Compound & Symmetry & System & experiment & Theory & Remark & Volume [Å³ per atom] \\
\hline
CoPb₂ & I4/mcm & - & - & SevenNet-0 (machine-learned potential) & - & 21.5 \\
TaMoIrRh & Pmmm & - & - & PET-OMat-S (machine-learned potential) & - & 15.4 \\
TaNbPd & P4/nbm & 2:2 superlattice & - & PBEsol & - & 17.0 \\
Y₄PTeSe₂ & P2/m & - & - & r2SCAN & - & 25.1 \\
CdHgO2 & P21/c & 2 + 2 superlattice & CdHgO2 (C2/m): volume 15.04 Å³/atom (diffraction) & rev-vdW-DF2 & - & 14.6 \\
CsSbTe₂ & R3m & - & - & r2SCAN & - & 39.9 \\
MgIrRuCoC & Pmmm & 1:1 superlattice & - & MACE-MPA-0 (machine-learned potential) & - & 12.5 \\
cubic BaPbO₃ & Pm3̄m & - & BaPbO3 (C2/m): volume 15.47 Å³/atom (diffraction) & SevenNet-l3i5 (machine-learned potential) & - & 16.5 \\
BaHOBr & P6₃mc & - & - & PBEsol & - & 22.8 \\
Al2TeSSe & Cc & - & - & PBEsol & - & 27.9 \\
VPdPt & Pmmm & 1:1 superlattice & - & HSE06 & - & 14.1 \\
Ti6SnPb & P-3 & 3 + 3 superlattice & - & r2SCAN+rVV10 & - & 18.0 \\
NbVRu₄Zn₂ & P4/mmm & 1:1 superlattice & - & PET-MAD-S 1.6 (machine-learned potential) & - & 14.0 \\
Hf₂IrPdSi₂ & Pmc2₁ & 1:1 superlattice & - & r2SCAN & - & 15.8 \\
Ga₂RuIr & Fm3̄m & - & - & SevenNet-l3i5 (machine-learned potential) & - & 14.1 \\
rocksalt ZnO & - & - & ZnO (P63mc): volume 11.90 Å³/atom (293 K, diffraction) & PBEsol0 & - & 9.5 \\
HfZrW₂Si₂ & Fmm2 & - & - & PBEsol & - & 16.0 \\
TaSeS & P3m1 & 3:3 superlattice & - & LDA & - & 19.3 \\
PdPtTe₂ & P3̄m1 & 3:3 superlattice & - & SevenNet-l3i5 (machine-learned potential) & - & 22.5 \\
B4 MgS & - & - & MgS (Fm-3m): volume 17.61 Å³/atom (diffraction) & r2SCAN+rVV10 & - & 22.5 \\
Hf₄RuRh₃ & Amm2 & - & - & PET-OMat-S (machine-learned potential) & - & 17.7 \\
Al₂SnBi₂ & I4/mmm & - & - & r2SCAN & doubtful: it relaxed to a cell whose proportions differ from the given one's by over 8% & 26.9 \\
Cr₄BC & P4/mbm & 2:2 superlattice & - & HSE06 & - & 8.8 \\
Cu₂GeTeSe₂ & Cmc2₁ & - & - & N12 & - & 23.0 \\
SrPt2GeSi & P4/nmm & - & - & PBEsol & - & 18.7 \\
Na₂TiCrSe₄ & P2/m & - & - & MACE-MPA-0 (machine-learned potential) & - & 21.5 \\
RhSbS & P2₁3 & - & - & HSE06 & - & 18.2 \\
HfZrCS & P-6m2 & - & - & N12 & - & 14.4 \\
NbMo₂Al & P4/mmm & - & - & r2SCAN & - & 15.9 \\
FrKAu2Te2 & P-3m1 & - & - & r2SCAN & - & 34.7 \\
Sr₂Ag₂Pd₂ZnGe₃ & P2 & 2:2 superlattice & - & HSE06 & - & 20.9 \\
TiMoS₂TeSe & P3m1 & 1:1 superlattice & - & LDA & - & 19.8 \\